Computed values

crystal  symmetry  system  theory  remark  result  lab value
monoclinic ordered HgBr1.5I0.5  Cm  under 0.5 GPa  HSE06+D3  -  unit-cell parameter a 7.097 Å; lattice parameter b 4.618 Å; c lattice constant 12.75 Å; mass per unit volume 6.102 g/cc; average nearest-neighbor distance ⟨dNN⟩ 2.500 Å; distance from mercury to the closest atom in its first coordination shell 2.466 Å  -
hexagonal cadmium selenide  -  -  DFT (r2SCAN)  -  unit-cell parameter a 4.343 Å; c lattice constant 7.084 Å; mass per unit volume 5.493 g/cc; average nearest-neighbor distance ⟨dNN⟩ 2.657 Å; distance from cadmium to the closest atom in its first coordination shell 2.657 Å; maximum distance from Cd to its first-shell neighbors 2.663 Å  a = 6.05 Å, density = 5.68 g/cm³ (hexagonal, class 6mm)
tetragonal ordered InAs0.5P0.25Sb0.25  I-4  (001)-plane biaxial strain: -1%  DFT (r2SCAN)  -  unit-cell parameter a 6.109 Å; c lattice constant 12.46 Å; mass per unit volume 5.443 g/cc; average nearest-neighbor distance ⟨dNN⟩ 2.623 Å; distance from indium to the closest atom in its first coordination shell 2.581 Å; maximum distance from In to its first-shell neighbors 2.784 Å  -
orthorhombic RbIO3 (rubidium iodate)  Pmn2_1  -  DFT (r2SCAN)  -  unit-cell parameter a 6.414 Å; lattice parameter b 4.527 Å; c lattice constant 6.443 Å; mass per unit volume 4.622 g/cc; average nearest-neighbor distance ⟨dNN⟩ 2.073 Å; mean separation ⟨d⟩ between rubidium and its 12 closest neighbors 3.236 Å  RbIO3 (perovskite type): density = 4.68 g/cm³ (X-ray cell volume)
monoclinic AgSeO3  P2_1/m  (001)-plane biaxial strain: +3%  hybrid DFT (HSE06)  -  unit-cell parameter a 5.582 Å; lattice parameter b 7.225 Å; c lattice constant 6.728 Å; mass per unit volume 5.885 g/cc; average nearest-neighbor distance ⟨dNN⟩ 1.845 Å; distance from oxygen to the closest atom in its first coordination shell 1.636 Å  -
BC8 silicon  -  -  DFT (r2SCAN)  -  unit-cell parameter a 6.644 Å; mass per unit volume 2.544 g/cc; average nearest-neighbor distance ⟨dNN⟩ 2.315 Å; distance from silicon to the closest atom in its first coordination shell 2.315 Å; maximum distance from Si to its first-shell neighbors 2.393 Å  a = 6.636 Å (Si(III), cI16, metastable phase made under pressure), density = 2.559 g/cm³ (Si-III (gamma), cubic, metastable, after pressure release)
rhombohedral VB2 (vanadium diboride)  R-3m  +1.6% [0001] uniaxial strain  DFT (r2SCAN)  -  unit-cell parameter a 2.924 Å; c lattice constant 20.34 Å; mass per unit volume 4.802 g/cc; average nearest-neighbor distance ⟨dNN⟩ 1.876 Å; distance from boron to the closest atom in its first coordination shell 1.689 Å; maximum distance from B to its first-shell neighbors 1.786 Å  unstrained VB2 (hexagonal, P6/mmm): density = 5.1 g/cm³ (theoretical density)
rhombohedral LuZnPO  R-3m  -  DFT (r2SCAN)  -  unit-cell parameter a 3.821 Å; c lattice constant 29.86 Å; mass per unit volume 7.583 g/cc; average nearest-neighbor distance ⟨dNN⟩ 2.269 Å  -
rhombohedral Al2B5N6P  R3m  (0001)-plane biaxial strain: +3%  DFT (r2SCAN)  -  unit-cell parameter a 2.910 Å; c lattice constant 48.27 Å; mass per unit volume 3.139 g/cc; average nearest-neighbor distance ⟨dNN⟩ 1.645 Å; distance from phosphorus to the closest atom in its first coordination shell 1.853 Å; maximum distance from P to its first-shell neighbors 1.950 Å  -
orthorhombic ordered Sr0.5Ca0.5Ir2Ge2  Cmmm  (001)-plane biaxial strain: +1.5%  DFT (r2SCAN)  -  unit-cell parameter a 5.999 Å; lattice parameter b 10.72 Å; c lattice constant 5.873 Å; mass per unit volume 10.44 g/cc; average nearest-neighbor distance ⟨dNN⟩ 2.620 Å; distance from germanium to the closest atom in its first coordination shell 2.463 Å  -
tetragonal ordered Mg0.75Cd0.125Zn0.125S  P4/mmm  -  DFT (r2SCAN)  -  unit-cell parameter a 5.235 Å; c lattice constant 10.42 Å; mass per unit volume 3.373 g/cc; average nearest-neighbor distance ⟨dNN⟩ 2.567 Å  -
hexagonal Ni2Si3  P6_3/mmc  -  DFT (r2SCAN)  -  unit-cell parameter a 3.656 Å; c lattice constant 11.08 Å; mass per unit volume 5.221 g/cc; average nearest-neighbor distance ⟨dNN⟩ 2.311 Å  -
monoclinic TaNO  C2/m  -  hybrid DFT (HSE06)  -  unit-cell parameter a 13.04 Å; lattice parameter b 3.854 Å; c lattice constant 6.704 Å; mass per unit volume 8.728 g/cc; average nearest-neighbor distance ⟨dNN⟩ 1.942 Å; lattice angle β of the conventional cell 107.6 deg  a = 12.931, b = 3.874, c = 6.698 Å (powder X-ray diffraction, on the paper's own axes)
tetragonal InBi (indium bismuthide)  P4/nmm  -  r²SCAN+D3(BJ)  -  unit-cell parameter a 4.843 Å; c lattice constant 5.211 Å; mass per unit volume 8.796 g/cc; average nearest-neighbor distance ⟨dNN⟩ 3.077 Å  a = 4.991, c = 4.776 Å (single crystal, single-crystal X-ray diffraction)
F  R-3m  at 1 GPa  HSE06+D3  doubtful: two programs disagree under rVV10  unit-cell parameter a 3.042 Å; c lattice constant 10.65 Å; average nearest-neighbor distance ⟨dNN⟩ 1.388 Å; distance from fluorine to the closest atom in its first coordination shell 1.388 Å; maximum distance from F to its first-shell neighbors 1.388 Å; relative volume change -10.01 %  -
orthorhombic Mg2AsN3  Cmc2_1  -  DFT (r2SCAN)  -  unit-cell parameter a 9.929 Å; lattice parameter b 5.746 Å; c lattice constant 5.036 Å; mass per unit volume 3.827 g/cc; average nearest-neighbor distance ⟨dNN⟩ 1.875 Å; mean separation ⟨d⟩ between magnesium and its 4 closest neighbors 2.092 Å  -
trigonal Ba3TiSn2O9  P-3m1  -  DFT (r2SCAN)  -  unit-cell parameter a 5.777 Å; c lattice constant 7.077 Å; mass per unit volume 6.830 g/cc; average nearest-neighbor distance ⟨dNN⟩ 2.190 Å; mean separation ⟨d⟩ between barium and its 12 closest neighbors 2.889 Å  -
orthorhombic BaPb3S4  Cmmm  -  DFT (r2SCAN)  -  unit-cell parameter a 8.615 Å; lattice parameter b 12.17 Å; c lattice constant 4.310 Å; mass per unit volume 6.520 g/cc; average nearest-neighbor distance ⟨dNN⟩ 3.017 Å  -
monoclinic InTaO4 (indium tantalate)  C2/m  -  DFT (r2SCAN)  -  unit-cell parameter a 13.25 Å; lattice parameter b 3.889 Å; c lattice constant 6.950 Å; mass per unit volume 6.993 g/cc; average nearest-neighbor distance ⟨dNN⟩ 1.945 Å; lattice angle β of the conventional cell 107.4 deg  -
alpha-Bi2O3  P21/c  -0.8% biaxial strain in the (001) plane  DFT (r2SCAN)  -  unit-cell parameter a 5.821 Å; lattice parameter b 8.158 Å; c lattice constant 7.526 Å; mass per unit volume 9.378 g/cc; average nearest-neighbor distance ⟨dNN⟩ 2.150 Å; distance from bismuth to the closest atom in its first coordination shell 2.127 Å  Bi2O3 (alpha, monoclinic, P21/c): a = 5.849, b = 8.164, c = 7.504 Å (300 K, synchrotron powder XRD, on the paper's own axes); unstrained Bi2O3 (α, P21/c): density = 9.4 g/cm³ (X-ray density)
orthorhombic Hg2ZnSe3  Imm2  -  DFT (r2SCAN)  -  unit-cell parameter a 4.221 Å; mass per unit volume 7.199 g/cc; average nearest-neighbor distance ⟨dNN⟩ 2.529 Å; mean separation ⟨d⟩ between mercury and its 4 closest neighbors 2.670 Å  -
orthorhombic TaNbMn  Imma  -  DFT-PBEsol  -  unit-cell parameter a 5.128 Å; lattice parameter b 5.257 Å; c lattice constant 6.898 Å; mass per unit volume 11.74 g/cc; average nearest-neighbor distance ⟨dNN⟩ 2.624 Å  -
trigonal ordered WTiS3.5Se0.5  P3m1  (0001)-plane biaxial strain: +3%  r²SCAN+D3(BJ)  -  unit-cell parameter a 3.352 Å; c lattice constant 24.38 Å; mass per unit volume 5.369 g/cc; average nearest-neighbor distance ⟨dNN⟩ 2.450 Å; distance from tungsten to the closest atom in its first coordination shell 2.449 Å; maximum distance from W to its first-shell neighbors 2.450 Å  -
Ba3V2O8  R-3m  -  DFT (r2SCAN)  -  unit-cell parameter a 5.790 Å; c lattice constant 21.34 Å; mass per unit volume 5.161 g/cc; average nearest-neighbor distance ⟨dNN⟩ 1.929 Å; distance from barium to the closest atom in its first coordination shell 2.615 Å; maximum distance from Ba to its first-shell neighbors 2.953 Å  a = 5.762, c = 21.29 Å (Sr3(PO4)2 type, single crystal, X-ray diffraction), density = 5.14 g/cm³